Computed values

PET-MAD-S 1.6 (machine-learned potential) predicts that Sr3SnS (Pm-3m) has a polycrystalline P-wave velocity of 4.230 km s⁻¹, a transverse sound velocity v_t of the polycrystalline aggregate of 2.502 km s⁻¹ and a Debye temperature (elastic) of 249.1 K.
r²SCAN predicts that MoAg7 (I4/mmm) (remark: not the ground state) has a polycrystalline P-wave velocity of 3.756 km s⁻¹, a transverse sound velocity v_t of the polycrystalline aggregate of 1.754 km s⁻¹ and a Debye temperature (elastic) of 225.8 K.
MACE-MPA-0 (machine-learned potential) gives UPtCu4 (No. 216) a polycrystalline P-wave velocity of 4.079 km s⁻¹, a transverse sound velocity v_t of the polycrystalline aggregate of 2.119 km s⁻¹ and a Debye temperature (elastic) of 288.3 K.
r²SCAN gives MnRu4Sn3 (I4/mmm) a polycrystalline P-wave velocity of 5.484 km s⁻¹, a transverse sound velocity v_t of the polycrystalline aggregate of 2.997 km s⁻¹ and a Debye temperature (elastic) of 397.1 K.
GGA-PBEsol predicts that Heusler TiFe2Ge has a polycrystalline P-wave velocity of 7.152 km s⁻¹, a transverse sound velocity v_t of the polycrystalline aggregate of 4.095 km s⁻¹ and a Debye temperature (elastic) of 595.7 K.
SOGGA gives MnSe (No. 194) (remark: not the ground state) a polycrystalline P-wave velocity of 3.757 km s⁻¹, a transverse sound velocity v_t of the polycrystalline aggregate of 2.268 km s⁻¹ and a Debye temperature (elastic) of 291.1 K. When MnSe (cubic, Fm-3m) is measured, the Debye temperature is 360 K.
PET-OMat-S+D3(BJ) (machine-learned potential) gives ZrMnRhGe (No. 216) a polycrystalline P-wave velocity of 5.792 km s⁻¹, a transverse sound velocity v_t of the polycrystalline aggregate of 3.069 km s⁻¹ and a Debye temperature (elastic) of 419.6 K.
PET-OMat-S (machine-learned potential) gives ScIrCoGe (No. 216) (in the ScIrCoSn lattice) a polycrystalline P-wave velocity of 4.103 km s⁻¹, a transverse sound velocity v_t of the polycrystalline aggregate of 1.755 km s⁻¹ and a Debye temperature (elastic) of 233.3 K.
GGA-PBEsol predicts that RhNi3 (No. 59) has a polycrystalline P-wave velocity of 5.856 km s⁻¹, a transverse sound velocity v_t of the polycrystalline aggregate of 2.880 km s⁻¹ and a Debye temperature (elastic) of 428.7 K.
r²SCAN predicts that Ba3SnO5 (No. 215) (remark: doubtful: the cell is unstable against strain in DFT) has a polycrystalline P-wave velocity of 4.011 km s⁻¹, a transverse sound velocity v_t of the polycrystalline aggregate of 1.512 km s⁻¹ and a Debye temperature (elastic) of 186.2 K.
GGA-PBEsol gives VCrB4 (No. 51) (in the VWB4 lattice) a polycrystalline P-wave velocity of 9.315 km s⁻¹, a transverse sound velocity v_t of the polycrystalline aggregate of 5.963 km s⁻¹ and a Debye temperature (elastic) of 966.8 K.
MACE-MPA-0 (machine-learned potential) predicts that NbCo2Pb (No. 225) has a polycrystalline P-wave velocity of 4.281 km s⁻¹, a transverse sound velocity v_t of the polycrystalline aggregate of 1.635 km s⁻¹ and a Debye temperature (elastic) of 221.7 K.
PET-OMat-S (machine-learned potential) predicts that La3RuSn (No. 221) has a polycrystalline P-wave velocity of 3.407 km s⁻¹, a transverse sound velocity v_t of the polycrystalline aggregate of 1.736 km s⁻¹ and a Debye temperature (elastic) of 181.5 K.
r²SCAN gives NbCo6Cu5 (No. 65) (remark: doubtful: it relaxed to a cell whose proportions differ from the given one's by over 8%) a polycrystalline P-wave velocity of 5.233 km s⁻¹, a transverse sound velocity v_t of the polycrystalline aggregate of 2.428 km s⁻¹ and a Debye temperature (elastic) of 357.5 K.
DFT-LDA predicts that TiIrGe (P-6m2) has a polycrystalline P-wave velocity of 5.302 km s⁻¹, a transverse sound velocity v_t of the polycrystalline aggregate of 2.673 km s⁻¹ and a Debye temperature (elastic) of 365.8 K. Experimentally, TiIrGe (Pnma) has a Debye temperature of 399 K (polycrystal, calorimetric, T^3 term of low-temperature specific heat).
PET-OMat-S (machine-learned potential) gives TiFeNiAl (No. 216) a polycrystalline P-wave velocity of 6.249 km s⁻¹, a transverse sound velocity v_t of the polycrystalline aggregate of 3.053 km s⁻¹ and a Debye temperature (elastic) of 439.7 K.
GGA-PBEsol gives Mn2SnSe4 (No. 121) a polycrystalline P-wave velocity of 3.014 km s⁻¹, a transverse sound velocity v_t of the polycrystalline aggregate of 1.645 km s⁻¹ and a Debye temperature (elastic) of 186.6 K.
GGA-PBEsol predicts that Hf2VRu (No. 123) (remark: not the ground state) has a polycrystalline P-wave velocity of 4.594 km s⁻¹, a transverse sound velocity v_t of the polycrystalline aggregate of 2.435 km s⁻¹ and a Debye temperature (elastic) of 316.6 K.
PET-OMAD-S (machine-learned potential) gives rock-salt BaO a polycrystalline P-wave velocity of 4.503 km s⁻¹, a transverse sound velocity v_t of the polycrystalline aggregate of 2.502 km s⁻¹ and a Debye temperature (elastic) of 301.1 K. When it is measured, the longitudinal speed of sound is 4.528 km/s (rock salt, 296 K, adiabatic, Hill average of single-crystal constants, ultrasonic pulse), the transverse speed of sound is 2.43 km/s (rock salt, 298 K, adiabatic, Hill average of single-crystal constants, ultrasonic pulse) and the Debye temperature is 290.9 K (rock salt, 298 K, from elastic constants, Hill average of single-crystal elastic constants, ultrasonic pulse).
GGA-PBEsol gives monoclinic wolframite-type CuWO4 (remark: not the ground state) a polycrystalline P-wave velocity of 4.637 km s⁻¹, a transverse sound velocity v_t of the polycrystalline aggregate of 2.270 km s⁻¹ and a Debye temperature (elastic) of 344.5 K.
GGA-PBEsol gives NbFeNi (No. 28) a polycrystalline P-wave velocity of 6.303 km s⁻¹, a transverse sound velocity v_t of the polycrystalline aggregate of 3.318 km s⁻¹ and a Debye temperature (elastic) of 476.2 K.
GGA-PBEsol gives Ti4MoGeSi2 (No. 65) a polycrystalline P-wave velocity of 6.418 km s⁻¹, a transverse sound velocity v_t of the polycrystalline aggregate of 3.205 km s⁻¹ and a Debye temperature (elastic) of 437.7 K.
GGA-PBEsol predicts that TaNb (Pmm2) has a polycrystalline P-wave velocity of 4.558 km s⁻¹, a transverse sound velocity v_t of the polycrystalline aggregate of 2.065 km s⁻¹ and a Debye temperature (elastic) of 266.5 K. Measurements on TaNb (alloy, Im-3m) find a Debye temperature of 239 K (calorimetric, T³ term of normal-state heat capacity).
PET-MAD-S 1.6 (machine-learned potential) gives NbW2 (No. 227) a polycrystalline P-wave velocity of 5.051 km s⁻¹, a transverse sound velocity v_t of the polycrystalline aggregate of 2.744 km s⁻¹ and a Debye temperature (elastic) of 352.6 K.